Calculated properties

Ni2IrFe3B6 (space group Amm2); MACE-MPA-0 (machine-learned potential) (remark: without LO-TO splitting); highest-frequency Γ mode without LO–TO splitting: 723 cm⁻¹
PdTi2ZrSi4 (space group Pm), uniaxial [010] strain of -1.5%; PBEsol (remark: doubtful: the average over energy may be far from the value at the Fermi level itself, and can even change the other way); density of states within about 0.2 eV of the Fermi energy: 0.622 states/eV per atom
Sr2NaSiI (space group P4mm); PET-OMat-S (machine-learned potential); average volume per atom: 44.0 Å^3/atom
Mn3MgNa4F12 (space group Cmmm); PBE+U; unit-cell parameter a: 8.297 Å; cell length b: 16.70 Å; lattice parameter c: 4.119 Å
SnCuO2 (space group I4mm); PBE; ΔHf: -0.86 eV atom⁻¹
Li12Mn4SO11 (space group Amm2), +1% biaxial strain in the (010) plane; PBEsol (remark: not the ground state); unit-cell parameter a: 3.596 Å; cell length b: 12.72 Å; lattice parameter c: 13.02 Å; mass density: 2.850 g/cm^3; avg. NN distance rNN: 1.897 Å; shortest S–X distance (X in the first shell): 2.207 Å
Zn3CdMgS5 (space group R3m); LDA; hole effective mass mh* harmonically averaged over directions: 0.521 m_e
antifluorite Li2Se; LDA; hole effective mass mh* harmonically averaged over directions: 0.563 m_e
PtMn (space group P4/mmm), +4.5% shear strain between [100] and [001]; PBE; magnetization M: 0.00 Bohr magnetons per atom
PdPt2Ni (space group Pmmm), -3.6% uniaxial strain along [010]; PBE; magnetization M: 0.40 Bohr magnetons per atom
ordered ZnS0.8Te0.2 (space group R3m); Stillinger-Weber (force field); average volume per atom: 21.8 Å^3/atom
α-cristobalite SiO2 (space group P41212); PBE; bulk modulus: 15 GPa; vs experiment: bulk modulus = 16.4 GPa (single crystal, Brillouin scattering)
BiSbSe3 (space group C2/m); PBE+D3 (remark: doubtful: it includes the strain energy of another functional's geometry); ΔHf: -0.28 eV atom⁻¹
α-V2O5; r²SCAN; calculated direct gap Eg,dir: 2.323 eV; vs experiment: smallest direct gap = 2.3 eV (powder, diffuse reflectance)
ordered Mg0.5Cd0.5Te (space group P3m1), -0.75% biaxial strain parallel to (0001); PBEsol (remark: without LO-TO splitting); highest-frequency Γ mode without LO–TO splitting: 249 cm⁻¹
PtGeO2 (space group P4mm); rev-vdW-DF2; mass density: 8.922 g/cm^3; avg. NN distance rNN: 2.076 Å; unit-cell parameter a: 3.925 Å; lattice parameter c: 3.620 Å; ⟨dNN⟩ (Pt site, 4-fold coordination): 2.020 Å
Fe3CoPt3Ni5 (space group Pmm2); PBE; ΔHf: -0.15 eV atom⁻¹
Sn2BePb2Te5 (space group P4mm); PET-MAD-S 1.6 (machine-learned potential); softest optical mode frequency at q = 0 (negative if unstable): -274.1 cm⁻¹
WZr2SnS8 (space group P3m1); LDA (remark: doubtful: it includes the strain energy of another functional's geometry); ΔHf: -1.09 eV atom⁻¹
CuCo2Ru (space group Cm); PBEsol (remark: doubtful: it includes the strain energy of another functional's geometry); ΔHf: 0.23 eV atom⁻¹
AlHf4N3 (space group P63/mmc); rVV10 (remark: doubtful: it includes the strain energy of another functional's geometry); ΔHf: -1.40 eV atom⁻¹
PbKIClBr (space group Pmmm); PBEsol; average volume per atom: 41.2 Å^3/atom
MoZrN2 (space group R-3m); PBE; density of states within about 0.2 eV of the Fermi energy: 0.548 states/eV per atom; Fermi velocity averaged over the Fermi surface: 4.723 10⁵ m/s
CuPtCo (space group P3m1); r²SCAN; magnetization M: 0.73 Bohr magnetons per atom